Calculated properties

At the r2SCAN, with independent particles level, ZrNi$_{4}$Pt in No. 216 (gap: HSE06) shows a thickness giving an optical density (OD) of 3 at a wavelength of 193 nm of 50 nm, a real part of the film's complex refractive index at 193 nm of 1.31 and an Im(ñ) of the film at 193 nm of 2.20.
At the r2SCAN+rVV10 level, the (103) surface of Cd3ZnTe4 in I-42m shows an E$_{surf}$ of 0.52 J m-2.
According to r2SCAN+rVV10, the (211) facet of γ-nitrogen (N) has an E$_{surf}$ of 0.05 J m-2.
According to r2SCAN+U, Co$_{3}$O$_{2}$(BO$_{3}$) in No. 55 has a ΔE$_{f}$ of -1.66 eV per atom.
At the r2SCAN+rVV10 level, AuSb (0001) in No. 194 shows an E$_{surf}$ of 0.54 J m-2.
At the r2SCANh level, Cu$_{2}$MgSnTe$_{4}$ in No. 121 shows a ΔE$_{f}$ of -0.43 eV per atom.
At the r2SCAN+rVV10 level, the (210) surface of Be2Ge2As3P in C2 shows an E$_{surf}$ of 1.17 J m-2.
At the r2SCAN level, RaGa$_{2}$O$_{4}$ (10$\bar{1}$1) in No. 173 (remark: may be polar) shows an E$_{surf}$ of 1.32 J m-2.
At the r2SCAN+U level, CuFe$_{2}$Ti$_{3}$(PO$_{4}$)$_{6}$ in No. 1 shows a ρ of 3.37 g/cm³ and a decomposition energy (negative if stable) of 33 meV per atom.
According to PBEsol+DMFT at 600 K with no U on the anions, Fe$_{2}$B$_{2}$O$_{5}$ in No. 2 has a photon energy at α = 5 × 10⁴ cm⁻¹ for an insulator in DMFT of 4.7 eV, a DMFT absorption coefficient at 633 nm of 0.0 per μm, a DMFT-calculated reflectivity R at λ = 633 nm of 8 %, a paramagnetic-phase gap from DMFT optics of 2.5 eV and an α$_{sol}$ (200 nm film, DMFT) of 0.4 %. When it is measured, the band gap is 3.6 eV (absorption edge from diffuse reflectance).
According to Boltzmann equation in r2SCAN+rVV10, SrPdTeO$_{6}$ in No. 149 has a coherence fraction κ$_{C}$/(κ$_{P}$ + κ$_{C}$) at 300 K from r2SCAN BTE calculations of 1.00 %, a κ$_{L}$ anisotropy (max/min) at 300 K from the r²SCAN phonon BTE of 2.44, a minimum principal component of κ$_{ph}$(300 K) from the BTE at the r²SCAN level of 5.05 W/mK, an average phonon broadening relative to mode frequency at 300 K from the BTE with the r2SCAN functional of 0.80 % and a r²SCAN+rVV10 κ$_{l}$,avg at T = 300 K of 9.91 W/mK.
According to r2SCAN+rVV10, ZnZrCl6 in P-31c has a ρ of 3.09 g/cm³, a decomposition energy (negative if stable) of 8 meV per atom and a cohesive energy per atom of 3.82 eV per atom.
At the r2SCAN+rVV10 level, Hg$_{3}$BeTe$_{4}$ (110) in No. 121 shows an E$_{surf}$ of 0.32 J m-2.
At the r2SCAN+U with independent particles and r2SCAN+U's gap, at long wavelengths level, Fe2O(BO3) in P21/c shows an IPA birefringence Δn(0) in the static limit of 0.169 and an independent-particle refractive index in the long-wavelength limit of 2.23.
At the r2SCAN+rVV10 level, wurtzite-stannite Cu$_{2}$MgSiSe$_{4}$ shows a κ$_{lat}$ along the a axis at 300 K from the phonon Boltzmann equation in r2SCAN of 3.75 W/mK, a b-axis κ$_{l}$ at T = 300 K obtained by solving the BTE with the r²SCAN functional of 2.99 W/mK, a lattice thermal conductivity along [001] at 300 K obtained by solving the BTE with r2SCAN force constants of 3.68 W/mK, a mean free path above which phonons carry half of the heat at 300 K (Boltzmann transport, r²SCAN) of 115.8 nm, an average LTC at 300 K excluding isotope scattering, from r2SCAN Boltzmann transport calculations of 3.52 W/mK and a fractional four-phonon contribution to the inverse lifetime of heat-carrying phonons at 300 K from Boltzmann transport theory at the r2SCAN level of 13.6 %.
At the r2SCAN+rVV10 level, Ba$_{8}$Rh$_{2}$H (100) in No. 12 shows an E$_{surf}$ of 0.32 J m-2.
At the r2SCAN level, double perovskite Ba$_{2}$InTaO$_{6}$ shows a K$_{0}$ of 160 GPa.
According to the Bethe-Salpeter equation for an X-ray absorption spectrum (on r2SCAN's bands), cubic HfO$_{2}$ has a BSE absorption cross-section at the first O K-edge peak of 1.69 Mb.
At the r2SCAN level, SrCu$_{9}$Zn$_{2}$ in No. 141 shows a ρ of 7.79 g/cm³, a decomposition energy (negative if stable) of 29 meV per atom, a cohesive energy per atom of 3.37 eV per atom and a DOS at the Fermi level of 0.32 per eV per atom.
At the r2SCAN, for the best-conducting or the mean polarisation level, PaSc$_{2}$Fe in No. 63 (remark: above a zero of ε1 at 1.83 eV that is too damped to count) shows a lowest plasmon energy (best-conducting or mean polarization) of 9.53 eV.
At the the Bethe-Salpeter equation for an X-ray absorption spectrum (on r2SCAN's bands) level, ZnN$_{2}$H$_{4}$Te in No. 4 shows a BSE absorption cross-section at the first N K-edge peak of 3.97 Mb.
According to r2SCAN+rVV10, the (102) surface of AlI3Cl4 in Pmn21 (remark: may be polar) has an E$_{surf}$ of 0.16 J m-2.
At the r2SCAN level, Sc$_{6}$AsS$_{5}$ in No. 12 shows a cell volume per atom of 18.1 A^3/atom.
At the r2SCAN+rVV10 level, Rb$_{2}$SnAs$_{2}$ in No. 72 shows a ΔE$_{f}$ of -0.55 eV per atom.